DFT results

## ZnRhSi₂ [P4/nmm], +3% uniaxial strain along [010]
PET-OMAD-S (machine-learned potential) results
average volume per atom: 14.3 A^3/atom

## Al₃InP₄S₁₂Se₄ [P1]
r²SCAN results
average volume per atom: 24.3 A^3/atom

## Bi₃In₃ZrTe₈ [R3̄m]
PET-OMAD-S (machine-learned potential) results
average volume per atom: 33.0 A^3/atom

## ScTiMn₄ [P4/mmm]
GGA-PBEsol results
average volume per atom: 12.8 A^3/atom

## rock-salt plutonium arsenide
r²SCAN results
average volume per atom: 25.7 A^3/atom

## Hf4InBi [Cmmm]
r²SCAN results
average volume per atom: 22.2 A^3/atom

## Cu6Sn [R-3m]
r²SCAN results
average volume per atom: 13.0 A^3/atom

## CaYSe₂ [P6₃/mmc]
GGA-PBEsol results
average volume per atom: 24.2 A^3/atom

## ordered Hg₀.₄Zn₀.₆Se [R3m]
SevenNet-0 (machine-learned potential) results
average volume per atom: 26.4 A^3/atom

## Ni₆Al₅Si [Cmmm]
r²SCAN results
average volume per atom: 11.6 A^3/atom

## Ca₅Au₂ [C2/c]
r²SCAN results
average volume per atom: 31.8 A^3/atom
experiment: volume 31.50 Å³/atom (diffraction)

## GeCl₃ [R3̄], at 3 GPa
r²SCAN+D3(BJ) results
average volume per atom: 24.8 A^3/atom